Simulation summary

PBE0@PBE predicts that the (100) surface of BaSeO3 [P21/m] (8.9 Å film) has a calculated band gap of 5.89 eV. DFT (LDA) gives the (11-20) surface of MgSnSSe [R3m] (5.9 Å film) a calculated band gap of 1.58 eV. HSE06@PBE predicts that CaWO4 [I41/a] has a calculated band gap of 5.84 eV. Measurements on bulk InSe (P63/mmc) find a band gap of 1.27 eV (300 K, optical absorption). HSE06@PBE gives a 2D sheet of β-InSe (3 layers) a calculated band gap of 1.38 eV. Measurements on bulk HfO2 (phase not stated) find a band gap of 5.68 eV. DFT (PBE) gives the (100) surface of rutile HfO2 [P42/mnm] (12.1 Å film) a calculated band gap of 3.95 eV. When bulk BiCuSeO (P4/nmm) is measured, the band gap is 0.82 eV (powder, infrared diffuse reflectance). hybrid DFT (HSE06) predicts that the BiCuSeO (100) surface [P4/nmm, no. 129] (3.9 Å film) has a calculated band gap of 1.19 eV. HSE06@PBE predicts that Ge$_{2}$SiN$_{4}$ [Pm, no. 6] has a calculated band gap of 4.39 eV. r2SCAN+rVV10 gives the ordered In$_{0.25}$Ga$_{0.5}$Al$_{0.25}$Sb (11-20) surface [R3m, no. 160] (11.0 Å film) a calculated band gap of 0.78 eV. PBE+D3 predicts that the (110) surface of Ag3Br2I [I4/mmm] (8.7 Å film) has a calculated band gap of 1.24 eV. When GaAlO3 (alloy, R-3c) is measured, the band gap is 6.45 eV (film, XPS energy-loss onset). DFT (PBEsol) predicts that the β-GaAlO$_{3}$ (001) surface (22.2 Å film) has a calculated band gap of 1.93 eV. Measurements on GaTe (C2/m) find a band gap of 1.67 eV (nanostructure, 4 layers, room-temperature photoluminescence peak). HSE06@PBE gives a 2D sheet of m-GaTe (1 layer) a calculated band gap of 2.11 eV. Measurements on bulk NiAl (CsCl structure, Pm-3m) find a band gap of 0 eV (metallic, no gap). optB86b-vdW gives the B2 NiAl (110) surface [Pm-3m, no. 221] (12.3 Å film) a calculated band gap of 0.00 eV.